DFT results

chalcopyrite zinc germanium arsenide, neutral Ge self-interstitial, pure-element reservoirs, 32-atom supercell by DFT (LDA) (remark: doubtful: it includes the strain energy of another functional's geometry) => formation energy 2.24 eV
HfTa3C4 (R-3m, No. 166), neutral N interstitial, biaxially strained by +3% in the (111) plane, cell of 32 atoms by DFT (r2SCAN) => density of states within about 0.4 eV of the Fermi level 0.272 states/eV per atom
PdSeS (001) surface (P2_1/c, No. 14), film thickness 8.4 Å by DFT (PBEsol) => mean distance to the nearest neighbour 2.267 Å, distance between the film's outermost nuclei 6.285 Å, shortest distance between two atoms 2.033 Å
tungsten sulfoselenide (P-6m2, No. 187), neutral Se antisite on the W site (next to 6 Se), pure-element reservoirs, 24-atom supercell by MACE-MPA-0+D3(BJ) (machine-learned potential) => formation energy 4.10 eV
Li6AgZn (R-3m, No. 166) by DFT (PBEsol) (remark: without LO-TO splitting) => highest zone-center phonon 370 cm-1
InGa2N3 (Cm, No. 8), neutral Ga vacancy (site 1 of 4), supercell of 24 atoms by DFT (PBEsol) => net spin moment of the cell 2.959 μB, largest spin moment on one atom 0.542 μB
Ti2CN (P4/mmm, No. 123) by DFT (PBEsol) => bulk modulus 286 GPa
YNbSe6, nanosheet by MS2 (remark: doubtful) => work function 5.71 eV
Cs2K2Ag2SbBi (Pm, No. 6) by PET-MAD-S 1.6 (machine-learned potential) => volume 39.4 Å³/atom
2H-tungsten disulphide, nanosheet, 1L by PBE0@PBE => calculated band gap 3.06 eV [expt.: WS2 (monolayer, P63/mmc): optical gap 1.96 eV (monolayer, 300 K, photoluminescence)]
Al3BN4, nanosheet by DFT (PBE) => electron affinity 2.40 eV
β-LiPb (110) surface (Pm-3m, No. 221), film thickness 9.9 Å by DFT (PBEsol) => density of states within about 0.2 eV of the Fermi level 0.495 states/eV per atom
mercuric selenide (10-10) surface (P3_221, No. 154), film thickness 4.9 Å by HSE06@PBE => calculated smallest direct gap 1.608 eV [expt.: bulk HgSe (F-43m): band gap 0.0 eV (zero-gap material)]
NiAs-type chromium(II) selenide (10-10) surface, film thickness 13.1 Å by BLYP (remark: not the ground state; doubtful: it includes the strain energy of another functional's geometry) => surface energy 0.25 J/m2
ScHf3Al12 (P4mm, No. 99), neutral Hf vacancy (site 2 of 3), pure-element reservoirs, 32-atom supercell by PET-OMAD-S (machine-learned potential) => formation energy 2.25 eV
aluminum arsenide (110) surface, film thickness 8.1 Å by DFT (PBE) => electron affinity 4.20 eV [expt.: AlAs (zincblende, F-43m): electron affinity 3.5 eV (298 K)]
SnSi3Ge4 (P3m1, No. 156), Bi substituting for Sn, site fraction 1/4 by DFT (LDA) => substitution energy 0.92 eV
Li3Al2GaO6 (C2/m, No. 12) by DFT (PBEsol) => static dielectric constant 26.6
Fe2Co5 (C2/m, No. 12) by DFT (PBE) => density of states within about 0.2 eV of the Fermi level 0.969 states/eV per atom, spin polarisation near the Fermi level -60.14 %, largest spin moment on one atom 2.462 μB
ZrWC2, (11-20) slab, ca. 9 Å thick, in the ordered crystal's own setting, outermost W sites occupied by Mo by DFT (PBEsol) => calculated band gap 0.00 eV
GaAlAs2 (Cm) by DFT (PBE) => calculated widest gap near the Fermi level 1.053 eV, calculated gap between filled and empty levels 1.053 eV
In4AlP5 (100) surface (I-4, No. 82), film thickness 13.9 Å by PBE+D3(BJ) (remark: doubtful: it includes the strain energy of another functional's geometry) => surface energy 1.09 J/m2
In5GaAs2P4 (P1, No. 1) by PET-OMAD-S (machine-learned potential) => volume 25.3 Å³/atom
ZrTiN2 (R-3m, No. 166) by DFT (r2SCAN) => density of states within about 0.4 eV of the Fermi level 0.386 states/eV per atom
HgSbAsO6 (P312, No. 149) by WC => hole mass (harmonic mean over directions) 1.002 m_e
InAlO3 (100) surface (C2/m, No. 12), film thickness 12.6 Å by WC (remark: doubtful: it includes the strain energy of another functional's geometry) => surface energy 0.58 J/m2
gallium(III) phosphide (110) surface, film thickness 5.8 Å by DFT (PBEsol) => ionization potential 5.38 eV [expt.: ionisation energy 5.98 eV (single crystal, (110) face, 1x1 surface)]
Mg3ZnO4 (100) surface (I4/mmm, No. 139), film thickness 10.7 Å by rigid-ion Morse (force field) => surface energy 1.08 J/m2
SnSi3Ge2C2 (Cm, No. 8) by PET-MAD-S 1.6 (machine-learned potential) (remark: doubtful: the cell and its end members may not have kept one structure) => energy of mixing from SnSi3Ge4 and SnSi3C4 in the Cm structure 31.50 meV/atom
Cr3B4 (100) surface (Immm, No. 71), film thickness 4.4 Å by r2SCAN+rVV10 (remark: doubtful) => work function 4.90 eV [expt.: Cr3B4 (Immm): work function 3.1 eV (thermionic emission)]
BeGePAs (11-20) surface (R3m, No. 160), film thickness 3.8 Å by DFT (PBEsol) => ionization potential 5.56 eV
ZnSiN2 (R3m), O substituting for N (next to 3 Si and 1 Zn), 1 in 14 by PBE0 (remark: doubtful) => net spin moment of the cell 0.000 μB, largest spin moment on one atom 0.000 μB